Computed values

Task: estimate the DFT-HSE06 result for FeGe4P4 (P1).
Answer: calculated Eg 1.69 eV

Q: What does DFT-HSE06 give for TlHgSbTe3 (No. 166)?
A: The calculated Eg is 0.79 eV.

Task: estimate the DFT-r2SCAN result for ScHfW6N2 (P4mm).
Answer: calculated Eg 0.00 eV

Q: What does r2SCANh give for monoclinic Li2ZrO3 (C2/c)?
A: The calculated Eg is 5.37 eV.
Measurements on Li2ZrO3 (C2/c) find a smallest direct gap of 5.5 eV (powder, UV-vis diffuse reflectance).

Task: estimate the DFT-HSE06 result for KSiBS4 (No. 23).
Answer: calculated Eg 4.12 eV

Task: estimate the GW (G₀W₀@r2SCAN) result for BaMg(SO4)2 (No. 147).
Answer: calculated Eg 9.67 eV

Task: estimate the DFT-HSE06 result for Li2SrTiO4 (Ama2).
Answer: calculated Eg 6.10 eV

Task: estimate the DFT-HSE06 result for Na2PdTe2 (No. 71).
Answer: calculated Eg 0.32 eV

Q: What does DFT-r2SCAN give for TiVNi2Si2 (No. 11)?
A: The calculated Eg is 0.00 eV.

Task: estimate the DFT-HSE06 result for CoTeBr (C2/m).
Answer: calculated Eg 1.38 eV

Q: What does DFT-HSE06 give for Rb3TlY2O6 (No. 12)?
A: The calculated Eg is 3.32 eV.

Task: estimate the r2SCAN+D4 result for PCl6 (No. 87).
Answer: calculated Eg 1.65 eV

Q: What does DFT-HSE06 give for SrTa2O6 (strontium metatantalate) (No. 193)?
A: The calculated Eg is 5.97 eV.
As measured, SrTa2O6 (orthorhombic, Pnma) has a band gap of 4.4 eV.

Task: estimate the DFT-r2SCAN result for scheelite-type silver pertechnetate (No. 88).
Answer: calculated Eg 1.73 eV

Task: estimate the DFT-HSE06 result for LiLaTi2O6 (R3).
Answer: calculated Eg 5.32 eV

Task: estimate the an optimally tuned hybrid with spin-orbit coupling result for Cs3SbS3 (No. 198).
Answer: calculated Eg 4.49 eV

Task: estimate the r2SCAN+U result for SrCrSiO4 (No. 15).
Answer: calculated Eg 3.13 eV

Q: What does r2SCANh give for Ag2GeS3 (No. 36)?
A: The calculated Eg is 1.64 eV.
Measurements on it find a band gap of 1.98 eV (optical absorption edge).

Task: estimate the DFT-PBE result for FeSbF8 (No. 67).
Answer: calculated Eg 1.77 eV

Task: estimate the r2SCAN+U+rVV10 result for CdMnWBr7 (No. 20).
Answer: calculated Eg 3.31 eV

Task: estimate the DFT-PBE result for NaH2F3 (No. 63).
Answer: calculated Eg 6.98 eV

Task: estimate the DFT-PBE result for NaCl-type lanthanum monoarsenide.
Answer: calculated Eg 0.00 eV

Q: What does DFT-HSE06 give for TeSe2 (P-3m1)?
A: The calculated Eg is 0.33 eV.

Task: estimate the DFT-HSE06 result for ordered Zr0.5Ti0.5F3 (No. 225).
Answer: calculated Eg 2.02 eV